With r2SCAN, we obtain for MgRhNi2C (space group P4/mmm) a formation enthalpy of -0.20 eV atom⁻¹.
Calculations on Sc2HfTe4 (space group Cmmm) (+1% biaxial strain in the (001) plane) with PBEsol yield a N(E) within ~0.2 eV of EF of 0.579 states/eV per atom, a strain energy per atom of 1.890 meV per atom and an average in-plane stress (tensile positive) of 1.099 GPa.
Calculations on Mg2CdSc6Zn3 (space group Cmmm) with r2SCAN yield a calculated VBM–CBM gap of 0.00 eV.
Calculations on TiTaNbAl (space group F-43m) (on the lattice of TiTaMoAl) with r2SCAN yield a ⟨dNN⟩ of 2.767 Å and an average of the 8 shortest interatomic distances from the Nb site of 2.767 Å.
Calculations on Mo2RhNi (space group I4/mmm) with optPBE-vdW yield a volume of 14.1 Å3/atom.
As measured, Si0.5Ge0.5 (diamond-type random alloy, Fd-3m) has a highest zone-centre phonon of 490 cm⁻¹ (film, 300 K, Raman scattering). Calculations on ordered Si0.5Ge0.5 (space group Imm2) (-2.4% biaxial strain in the (001) plane) with PBEsol (remark: without LO-TO splitting) yield a highest-frequency Γ mode without LO–TO splitting of 480 cm⁻¹.
Calculations on Sc2Co2MnFeGe4 (space group C222) with PBEsol+SOC (remark: not the ground state; doubtful: the result may owe much to the strain of another method's geometry) yield a net magnetic moment μ of 0.51 μ_B/atom.
Calculations on W2RuNi (space group Pmm2) with SevenNet-l3i5 (machine-learned potential) (remark: without LO-TO splitting) yield a highest-frequency Γ mode without LO–TO splitting of 234 cm⁻¹.
With WC, we obtain for RbSrH2F (space group P4/mmm) a bulk modulus B of 28 GPa.
Calculations on MgCd5Se6 (space group P3m1) with HSE06 yield a calculated VBM–CBM gap of 1.75 eV.
Calculations on CaMgIn2 (space group Fm-3m) with SOGGA11 yield a Hill-averaged shear modulus GH of 10.78 GPa, a Young's modulus (Voigt–Reuss–Hill average) of 29.13 GPa, a C11 of 47.91 GPa, a C12 of 25.05 GPa, a C44 of 10.37 GPa and a νH of 0.351.
Calculations on RbKAgNbO4 (space group I-4) with HSE06+BSE yield an EB of the lowest-lying direct exciton of 1.238 eV, an excitation energy of the lowest-lying bright excitonic state of 3.040 eV and a BSE refractive index at 589 nm of 1.865.